DFT results

G0W0 from r²SCAN predicts that lutetium oxysulfide (P6₃/mmc, No. 194) has a lowest direct r2SCAN+G0W0 bandgap of 4.61 eV and a minimum direct gap minus fundamental gap from G0W0 on top of r2SCAN of 0.00 eV. In experiments on Lu2O2S (P-3m1), the optical gap is 4.48 eV (at an unstated temperature, by diffuse reflectance, on a powder).

G0W0 from r²SCAN predicts that wurtzite gallium arsenide (P6₃mc, No. 186) has a lowest direct r2SCAN+G0W0 bandgap of 1.46 eV and a minimum direct gap minus fundamental gap from G0W0 on top of r2SCAN of 0.00 eV. In experiments on GaAs (sphalerite, F-43m), the band gap is 1.42 eV (298 K).